* AlB3N4 [P-43m], uniaxial strain ε = -1.5% along [111]: DFT-r2SCAN average volume per atom 6.9 Å3/atom
* NaHClBr [Cm], +1.5% biaxial strain in the (100) plane: AM05 average volume per atom 27.3 Å3/atom
* Au3VSe4 [P-43m]: SCAN average volume per atom 25.8 Å3/atom
* Pd-Ni-Zn compound Pd3NiZn2 [P4/mmm]: DFT-HSE06 average volume per atom 14.0 Å3/atom
* In2Pb2STe4 [P-3m1]: SCAN+rVV10 average volume per atom 30.8 Å3/atom
* MoPdNi2Ge2 (molybdenum palladium nickel germanide) [P4mm]: DFT-HSE06 average volume per atom 13.4 Å3/atom
* L12 Ir3Ta: PET-MAD-S 1.6 (machine-learned potential) average volume per atom 14.9 Å3/atom; vs lab value: volume 14.70 Å³/atom (diffraction)
* Na2BaP2 (sodium barium phosphide) [I4/mmm]: PET-OMAD-S (machine-learned potential) average volume per atom 24.3 Å3/atom
* Ti-Zn compound TiZn [P4/mmm]: DFT-r2SCAN average volume per atom 15.3 Å3/atom
* Mo-W compound Mo4W5 [P-3m1]: r²SCAN+SOC average volume per atom 15.8 Å3/atom
* Ga4AsBi3 [R3m]: DFT-PBEsol average volume per atom 29.4 Å3/atom
* RbBaAs (rubidium barium arsenide) [P6_3/mmc]: DFT-HSE06 average volume per atom 34.9 Å3/atom
* BaCu2Se2 (barium copper selenide) [I4/mmm]: WC average volume per atom 20.9 Å3/atom; vs lab value: volume 21.52 Å³/atom (diffraction)
* Ta-Ir-Co compound Ta2IrCo3 [R-3m]: r²SCAN+rVV10 (remark: doubtful: the cells may be in different spin or electronic states, so their differences needn't come from the stated change) average volume per atom 13.5 Å3/atom
* chalcopyrite GaAgSe2 [I-42d]: DFT (LDA) average volume per atom 23.9 Å3/atom; vs lab value: volume 24.26 Å³/atom (diffraction)
* MgGeSb2O8 [C2/m]: DFT-PBEsol average volume per atom 12.5 Å3/atom
* CrNiF6 [R-3]: DFT-HSE06 average volume per atom 12.2 Å3/atom
* zinc-blende BP, uniaxial strain ε = -1.2% along [001]: PET-OMAD-S (machine-learned potential) average volume per atom 11.5 Å3/atom; vs lab value: unstrained BP (F-43m): volume 11.68 Å³/atom (diffraction)
* MgVO3 (magnesium vanadium oxide) [Cmcm]: PET-OMat-S (machine-learned potential) average volume per atom 14.5 Å3/atom; vs lab value: MgVO3 (Cmmm): volume 13.88 Å³/atom (diffraction)
* Al4NSb3 [I-42m], uniaxial strain ε = +3% along [110]: DFT-PBEsol average volume per atom 22.9 Å3/atom
* HfSe2 (hafnium selenide) [I-42d]: DFT (LDA) average volume per atom 29.1 Å3/atom
* YOF [P4/nmm]: DFT-PBEsol average volume per atom 11.4 Å3/atom; vs lab value: YOF (R-3m): volume 13.10 Å³/atom (diffraction)
* Ga2MnSO3 [P1]: DFT-r2SCAN (remark: not the ground state) average volume per atom 15.2 Å3/atom
* AgBiF4 [P4/mmm]: PET-OMAD-S (machine-learned potential) average volume per atom 15.1 Å3/atom
* RbLiCdO2 [C2/m]: MACE-MPA-0 (machine-learned potential) average volume per atom 17.2 Å3/atom
* Pb4SSe2Te [R3m], 6 GPa: DFT-HSE06 average volume per atom 27.1 Å3/atom
* Cu2Cs2Cl2IBr [Amm2]: DFT-HSE06 average volume per atom 33.2 Å3/atom
* Pt2Cu [I4/mmm]: DFT-PBEsol average volume per atom 13.8 Å3/atom
* Hf6C (hafnium carbide) [P-31m]: DFT-HSE06 average volume per atom 20.4 Å3/atom
* MgNa2SnS4 (magnesium sodium tin sulfide) [I-4]: DFT-PBEsol (remark: doubtful: it relaxed to a cell whose proportions differ from the given one's by over 8%) average volume per atom 25.1 Å3/atom
* Mg3GaO (magnesium gallium oxide) [Pm-3m]: SevenNet-l3i5 (machine-learned potential) average volume per atom 15.2 Å3/atom
* Cu2AuSbS4 [I-42m], uniaxial strain ε = +2% along [001]: DFT-PBEsol average volume per atom 20.2 Å3/atom